First-principles data

Crystal & Space group & observed & Functional & Result \\
\hline
UO2(OH)2·H2O & Pnc2 & - & r²SCAN+rVV10 & electron effective mass in the lightest direction 31.87 m_e; DOS effective mass of electrons m$_{de}$ 35.27 m_e; interband spacing to the next-higher band at the electron band edge 0.00 eV; minimum energy separation to the next conduction band for states near the CBM 0.00 eV; lowest hole effective mass in any crystal direction 3.95 m_e; maximum eigenvalue of the hole effective-mass tensor 9.09 m_e \\
NiZrSi & P-62m & - & r2SCAN & heat of formation -0.9 eV/atom \\
CoTiH$_5$ & P4/mmm & - & r2SCAN & heat of formation 0.0 eV/atom \\
BaLu2F8 & C2/m & - & HSE06 & calculated direct band gap 9.60 eV \\
YRbS$_2$ & R-3m & - & r2SCAN & heat of formation -2.2 eV/atom \\
baddeleyite-type NbON & - & NbON (P21/c): band gap = 2.1 eV (film) & HSE06 & calculated E$_{gap}$ 2.8 eV \\
ScFeF$_6$ & R-3 & - & r²SCAN+U & magnetization M 0.0 μB/atom \\
SnMgNa$_2$ & P6$_3$/mmc & - & r2SCAN & ρ 2.85 g cm⁻³; signed distance to the hull of all other phases (positive above) -58 meV/atom; cohesive energy per atom 2.07 eV/atom \\
V7Al3 & Cm & - & r2SCAN & V/N 14 Å³/atom \\
rorisite (CaClF) & P4/nmm & - & HSE06 & calculated E$_{gap}$ 7.3 eV \\
MnS & Pm-3m & MnS (Fm-3m): cohesive energy = 4.03 eV per atom; MnS (α, Fm-3m): density = 4.03 g/cm³ (pycnometric or direct) & r2SCAN & ρ 4.50 g cm⁻³; signed distance to the hull of all other phases (positive above) 584 meV/atom; cohesive energy per atom 3.63 eV/atom; electronic density of states at the Fermi level N(E$_F$) 0.08 per eV per atom \\
In$_2$CaSe$_4$ & Fd-3m & - & r²SCAN+rVV10 & V/N 28 Å³/atom \\